Calculated properties

HSE03 gives neutral antisite Mn on the Ti sublattice in Ti₃MnO₈ [#186] (simulation box of 24 atoms) a calculated largest spacing between adjacent energy levels near the Fermi level of 2.753 eV, a calculated HOMO-LUMO gap of 2.753 eV, a total spin magnetic moment of the cell of 9 Bohr magnetons and a largest on-site spin moment of 3.105 Bohr magnetons.

HSE06@PBE gives a Ge substitutional on Si in quartz (silicon dioxide) [#154] (1 out of 9) a calculated largest spacing between adjacent energy levels near the Fermi level of 7.356 eV and a calculated HOMO-LUMO gap of 7.356 eV. In the lab, undoped SiO2 (quartz, P3121) shows a band gap of 9.0 eV (approximate).

GGA-PBEsol gives a Ge substitutional on Al in AlBN₂ [#156] (1 out of 9) a calculated largest spacing between adjacent energy levels near the Fermi level of 3.475 eV and a calculated HOMO-LUMO gap of 0.000 eV.

HSE06@PBE predicts that digold trioxide (Au₂O₃) [#43] has a calculated largest spacing between adjacent energy levels near the Fermi level of 2.418 eV and a calculated HOMO-LUMO gap of 2.418 eV.

GGA-PBEsol predicts that the neutral Cd vacancy in MgCdTe₂ [#156] (simulation box of 36 atoms) has a calculated largest spacing between adjacent energy levels near the Fermi level of 1.315 eV and a calculated HOMO-LUMO gap of 0.000 eV.

MS2 gives a Si substitutional on As (site 2 of 3) in Ca₂Be₄As₃P [#1] (1 out of 15) a calculated largest spacing between adjacent energy levels near the Fermi level of 0.816 eV and a calculated HOMO-LUMO gap of 0.000 eV.

HSE06@PBE gives a substitutional As atom in sulphur (S) [#154] (1 out of 27) (remark: doubtful) a calculated largest spacing between adjacent energy levels near the Fermi level of 1.720 eV. In experiments on undoped S (Fddd), the band gap is 2.6 eV (300 K).

GGA-PBEsol gives antiperovskite Na₃OCl a calculated largest spacing between adjacent energy levels near the Fermi level of 2.069 eV and a calculated HOMO-LUMO gap of 2.069 eV.

r2SCAN+rVV10 gives a Ga substitutional on Si (next to 2 Ge and 2 Si) in Ge₇Si₅ [#5] (with 6.67% gallium) (remark: doubtful: the k-points may have missed a band edge, or a crossing of bands) a calculated largest spacing between adjacent energy levels near the Fermi level of 0.656 eV.

r²SCAN predicts that B-Ta2O5 [C2/c] has a calculated largest spacing between adjacent energy levels near the Fermi level of 3.607 eV and a calculated HOMO-LUMO gap of 3.607 eV. Experimentally, Ta2O5 (Amm2) has a band gap of 4.0 eV (powder, diffuse reflectance).

GGA-PBEsol gives Ir substituting for Pt in half-Heusler TiPtGe [F-43m] (1 in 8) a calculated largest spacing between adjacent energy levels near the Fermi level of 0.878 eV and a calculated HOMO-LUMO gap of 0.000 eV.

HSEsol predicts that Nb substituting for Hf in HfGeO4 [I41/a] (1 in 4) has a calculated largest spacing between adjacent energy levels near the Fermi level of 2.707 eV, a calculated HOMO-LUMO gap of 2.482 eV, a total spin magnetic moment of the cell of 1 Bohr magnetons and a largest on-site spin moment of 0.875 Bohr magnetons.

PBE+D3 predicts that a substitutional P atom in lonsdaleite (carbon) [#194] (1 out of 48) has a calculated largest spacing between adjacent energy levels near the Fermi level of 2.746 eV and a calculated HOMO-LUMO gap of 0.000 eV. As measured, C (diamond, Fd-3m) has a band gap of 5.47 eV (undoped).

GGA-PBE predicts that NaLiS₂ [#156] has a calculated largest spacing between adjacent energy levels near the Fermi level of 1.014 eV and a calculated HOMO-LUMO gap of 1.014 eV.

HSE predicts that BSb [F-43m] has a calculated largest spacing between adjacent energy levels near the Fermi level of 1.242 eV and a calculated HOMO-LUMO gap of 1.242 eV.

r²SCAN predicts that the neutral In vacancy (site 4 of 4) in In₄PAs₃ [#160] (simulation box of 32 atoms) has a calculated largest spacing between adjacent energy levels near the Fermi level of 0.290 eV and a calculated HOMO-LUMO gap of 0.000 eV.

r2SCAN+rVV10 gives neutral antisite Ge on the Si sublattice in ZrSi₄GeN₈ [#82] (simulation box of 28 atoms) a calculated largest spacing between adjacent energy levels near the Fermi level of 2.905 eV and a calculated HOMO-LUMO gap of 2.905 eV.

rev-vdW-DF2 predicts that an Al substitutional on Mo (next to 6 Se) in MoSeTe [#187] (1 out of 8) has a calculated largest spacing between adjacent energy levels near the Fermi level of 0.557 eV and a calculated HOMO-LUMO gap of 0.000 eV.

GGA-PBE gives a N substitutional on O in zinc(II) oxide (ZnO) (1 out of 18) a calculated largest spacing between adjacent energy levels near the Fermi level of 0.821 eV and a calculated HOMO-LUMO gap of 0.000 eV. As measured, undoped ZnO (wurtzite, P63mc) has a band gap of 3.35 eV (300 K, direct).

HSE03 predicts that neutral antisite Zn on the N sublattice (site 5 of 6) in ZnAl₆SiN₈ [#6] (simulation box of 32 atoms) has a calculated largest spacing between adjacent energy levels near the Fermi level of 1.698 eV, a calculated HOMO-LUMO gap of 0.879 eV, a total spin magnetic moment of the cell of 1 Bohr magnetons and a largest on-site spin moment of 0.070 Bohr magnetons.

GGA-PBEsol gives neutral antisite Se on the W sublattice in WMoSSe₃ [#156] (biaxial ε_∥ = -2% on (0001), 24 atoms/cell) a calculated largest spacing between adjacent energy levels near the Fermi level of 0.375 eV and a calculated HOMO-LUMO gap of 0.000 eV.

GGA-PBE predicts that neutral antisite Si on the Ge sublattice in GeSiO₄ [#113] (simulation box of 24 atoms) has a calculated largest spacing between adjacent energy levels near the Fermi level of 3.016 eV and a calculated HOMO-LUMO gap of 3.016 eV.

HSE gives a Te substitutional on Se (next to 6 Pb) in Pb₂SnSe₃ [#164] (1 out of 12) a calculated largest spacing between adjacent energy levels near the Fermi level of 0.362 eV and a calculated HOMO-LUMO gap of 0.362 eV. In the lab, Pb2SnSe3 (alloy, Fm-3m) shows a band gap of 0.1 eV (film, doped, 2 K, infrared Landau-level magneto-spectroscopy).

GGA-PBE gives CdMnSe₂ [#12] a calculated largest spacing between adjacent energy levels near the Fermi level of 0.360 eV and a calculated HOMO-LUMO gap of 0.360 eV.